Q: What does SevenNet-0 (machine-learned potential) give for BaTiTe<sub>2</sub>H<sub>2</sub> (space group Pmm2) (+2.25% biaxial strain parallel to (100), zero out-of-plane strain) (remark: without LO-TO splitting)?
A: The highest-frequency Γ mode without LO–TO splitting is 1746 cm^-1.

Q: What does MACE-MPA-0 (machine-learned potential) give for SrSnS3 (space group P63mc)?
A: The ΔH<sub>f</sub> is -0.92 eV atom⁻¹.

Q: What does PBEsol give for W<sub>2</sub>CuAl<sub>5</sub> (space group P4/mmm) (remark: doubtful)?
A: The electronic DOS in a window of about ±0.2 eV centered on the Fermi energy is 0.123 states/eV per atom.

Task: estimate the SevenNet-l3i5+D3(BJ) (machine-learned potential) result for trigonal Ga$_{4}$S$_{2}$SeTe (space group P3m1) (remark: without LO-TO splitting).
Answer: highest-frequency Γ mode without LO–TO splitting 291 cm^-1

Task: estimate the PW91 result for breithauptite (NiSb) (space group P63/mmc).
Answer: electronic DOS in a window of about ±0.2 eV centered on the Fermi energy 0.516 states/eV per atom and mean magnitude of the group velocity on the Fermi surface 6.560 10⁵ m/s

Q: What does PBE give for gallium phosphide (space group P6<sub>3</sub>mc) (at the lattice parameters of GaAs)?
A: The elastic stiffness c33 is 109.6 GPa, the elastic stiffness c44 is 36.86 GPa, the Poisson's ratio from the Hill-averaged bulk and shear moduli is 0.101, the longitudinal wave speed c<sub>L</sub> in a polycrystal is 5.212 km s⁻¹, the transverse sound velocity v<sub>t</sub> of the polycrystalline aggregate is 3.471 km s⁻¹ and the Debye temperature from elastic wave velocities is 393.0 K.
Experiment gives unstrained GaP (F-43m) a Poisson's ratio of 0.31 (single crystal), a longitudinal speed of sound of 6.3 km/s and a transverse speed of sound of 3.75 km/s. Experiment gives unstrained GaP (zincblende, F-43m) a Debye temperature of 468 K.

Q: What does PBE give for TlGaSSe (space group P4/mmm)?
A: The density ρ is 6.797 g/cm³, the mean NN distance is 2.812 Å, the a is 3.977 Å, the c-axis lattice parameter is 5.948 Å and the Ga-site bond length averaged over the 6 nearest neighbours is 2.866 Å.

Task: estimate the PBE+D3(BJ) result for Cs3BiCl6 (space group Fm-3m).
Answer: ΔH<sub>f</sub> -1.74 eV atom⁻¹

Q: What does PBE+D3(BJ) give for In<sub>3</sub>GaSe<sub>3</sub>S (space group P3m1)?
A: The a is 3.919 Å, the c-axis lattice parameter is 16.28 Å, the density ρ is 5.239 g/cm³, the mean NN distance is 2.581 Å, the shortest S–neighbor distance in the first coordination shell is 2.544 Å and the maximum first-shell S–neighbour separation r<sub>max</sub> is 2.544 Å.

Task: estimate the PET-MAD-S 1.6 (machine-learned potential) result for fluorite-type cobalt disilicide (space group Fm-3m) (uniaxial strain ∥ [111]: -3%).
Answer: mean atomic volume 12.3 Å^3/atom
As measured, unstrained CoSi2 (Fm-3m) has a volume of 12.87 Å³/atom (diffraction).

Task: estimate the MACE-MPA-0 (machine-learned potential) result for cubic cesium lead fluoride (space group Pm-3m) (-2% isotropic strain within the (001) plane).
Answer: strain energy per atom 5.616 meV per atom and average in-plane stress (σ<sub>xx</sub> + σ<sub>yy</sub>)/2 (tensile > 0) -1.990 GPa

Q: What does revPBE give for molybdenum disilicide (space group Fm-3m)?
A: The computed band gap is 0.00 eV.

Task: estimate the PBE result for NiAs-type MoN (space group P63/mmc) (-1% uniaxial strain along [1-100]).
Answer: mean atomic volume 10.0 Å^3/atom
Experimentally, unstrained MoN (P63mc) has a volume of 10.01 Å³/atom (diffraction).

Task: estimate the PET-MAD-S 1.6 (machine-learned potential) result for TaNbO<sub>5</sub> (space group Pmn2<sub>1</sub>) (uniaxial ε_[001] = +3%, ε<sub>⊥</sub> = 0).
Answer: strain energy per atom 11.48 meV per atom and tension-positive uniaxial stress 8.558 GPa

Task: estimate the PBEsol result for Hf<sub>3</sub>TiB<sub>4</sub> (space group Cmmm).
Answer: mean atomic volume 13.2 Å^3/atom

Task: estimate the LDA result for tetragonal CsO2 (space group I4/mmm) (-2.4% biaxial strain in the (001) plane).
Answer: electronic DOS in a window of about ±0.2 eV centered on the Fermi energy 2.016 states/eV per atom, mean magnitude of the group velocity on the Fermi surface 1.108 10⁵ m/s, strain energy per atom 6.857 meV per atom and average in-plane stress (σ<sub>xx</sub> + σ<sub>yy</sub>)/2 (tensile > 0) -2.329 GPa

Q: What does SevenNet-0 (machine-learned potential) give for Fe<sub>4</sub>CoNi<sub>3</sub> (space group I4/mmm)?
A: The bulk modulus B is 145 GPa.

Q: What does r²SCAN give for Ba2ZrTiO6 (space group Pmm2) (started as Pm) (remark: doubtful: it includes the strain energy of another functional's geometry)?
A: The ΔH<sub>f</sub> is -3.51 eV atom⁻¹.

Task: estimate the PET-OMat-S (machine-learned potential) result for GdYBi2 (space group R-3m).
Answer: ΔH<sub>f</sub> -0.89 eV atom⁻¹

Q: What does LAK give for Ga3AlBi4 (space group R3m) (remark: doubtful: it includes the strain energy of another functional's geometry)?
A: The ΔH<sub>f</sub> is 0.00 eV atom⁻¹.

Q: What does SCAN give for Pt2Pd2GeSi3 (space group Pm)?
A: The electronic DOS in a window of about ±0.2 eV centered on the Fermi energy is 0.256 states/eV per atom.

Q: What does HSE06@PBE give for CdI2-type tin diselenide (uniaxial ε_[1-100] = +3%, ε<sub>⊥</sub> = 0)?
A: The computed band gap is 0.84 eV.
In experiments on unstrained SnSe2 (P-3m1), the band gap is 1.21 eV (300 K, piezoreflectance).

Q: What does MACE-MPA-0 (machine-learned potential) give for zinc indate (space group Pnma) (uniaxial strain ∥ [100]: +1.2%)?
A: The strain energy per atom is 0.993 meV per atom and the tension-positive uniaxial stress is 1.977 GPa.

Q: What does MACE-MPA-0 (machine-learned potential) give for RbNaPb<sub>2</sub>Cl<sub>6</sub> (space group P4/mmm) (remark: without LO-TO splitting)?
A: The highest-frequency Γ mode without LO–TO splitting is 264 cm^-1.